First-principles data

Formula, Space group, experimental value, Theory, Result
Zn2OSe, I-42d, -, r²SCANh, calculated direct band gap 1.81 eV; calculated band gap with SOC 1.78 eV; volumetric mass density 5.73 g/cm³; signed distance to the hull of all other phases (positive above) 108 meV per atom
Sr2ZnGe2O7, P-421m, "band gap = 4.31 eV (powder, 295 K, diffuse reflectance)", HSE06, calculated direct band gap 5.07 eV; calculated band gap with SOC 5.04 eV; volumetric mass density 4.63 g/cm³; signed distance to the hull of all other phases (positive above) -20 meV per atom
MgSiAsP, Cc, -, HSE06, calculated direct band gap 1.86 eV; calculated band gap with SOC 1.84 eV; volumetric mass density 2.98 g/cm³; signed distance to the hull of all other phases (positive above) 3 meV per atom
Sr14Nb6O29, P1, -, HSE06, calculated direct band gap 5.14 eV; volumetric mass density 4.88 g/cm³; signed distance to the hull of all other phases (positive above) 41 meV per atom
normal spinel Mg2TiO4, -, -, HSE06, calculated direct band gap 6.30 eV
Ba7Nb4MoO20, P3m1, -, HSE06, calculated direct band gap 4.30 eV; calculated band gap with SOC 4.25 eV; volumetric mass density 5.86 g/cm³; signed distance to the hull of all other phases (positive above) 5 meV per atom
Bi2FeGaO6, P1, -, HSE06, calculated direct band gap 3.23 eV
6H-RbMgCl3, P63/mmc, -, r²SCAN+rVV10, calculated direct band gap 5.72 eV